formula	space group	system	functional	melting point [K]	measured
rocksalt SrSe	-	-	r2SCAN	2536	melting point 1873 K (phase diagram)
rocksalt NaCl	Fm-3m	-	r2SCAN	1060	melting point 801 °C, or 1074 K (approximate)
B20 PtAl	P213	at 3 GPa	r2SCAN	1787	PtAl (P213) at ambient pressure: melting point 1827 K
rock-salt BaS	Fm-3m	-	r2SCAN	2269	melting point 2230 °C, or 2503 K
CsCl-type CsI	-	-	r2SCAN	695.5	melting point 621 °C (simple cubic)
rock-salt AgBr	Fm-3m	at 6 GPa	r2SCAN	898.9	AgBr (face centered cubic, Fm-3m) at ambient pressure: melting point 432 °C, or 705 K
rocksalt BaTe	Fm-3m	-	PBEsol	1965	melting point 1527 °C
rocksalt PbSe	Fm-3m	at 1 GPa	PBEsol	1385	PbSe (Fm-3m) at ambient pressure: melting point 1354 K (congruent)
antifluorite Rb2Se	Fm-3m	-	r2SCAN	950.0	melting point 733 °C (antifluorite)
rhombohedral Sb	R-3m	-	PBEsol	742.6	melting point 630.74 °C (silvery)
rock-salt RbCl	Fm-3m	-	r2SCAN	907.8	melting point 990 K (NaCl structure)